## TaW4 [I4/m]
SG4 results
volume: 16.1 Å³ per atom

## Al4InN5 [I-4m2]
PBEsol results
volume: 11.4 Å³ per atom

## Ca5NbO6 [C2/m]
AM05 results
volume: 12.9 Å³ per atom

## Nb5S6Ta [P-31m]
PBEsol results
volume: 15.1 Å³ per atom

## 3C-carborundum [F-43m], +4.5% biaxial strain in the (111) plane
MEAM (force field) results
volume: 11.0 Å³ per atom
experimental value: unstrained SiC (F-43m): volume 10.35 Å³/atom (diffraction)

## AlInSSe5Zn3 [R3]
PET-OMat-S (machine-learned potential) results
volume: 24.9 Å³ per atom

## Cs2H6Sn [P-3m1]
OFR2 results
volume: 17.4 Å³ per atom

## Al2In2N3P [Cm], +0.5% uniaxial strain along [001]
PBEsol results
volume: 15.1 Å³ per atom

## Cl5CsRb4 [Immm]
r2SCAN+D4 results
volume: 37.1 Å³ per atom

## copper(I) tetracyanoborate [P-43m]
LDA results
volume: 15.0 Å³ per atom

## CCs2N2 [C2/m]
r2SCAN results
volume: 24.3 Å³ per atom

## RbAgSc2S4 [P-6m2]
WC results
volume: 21.1 Å³ per atom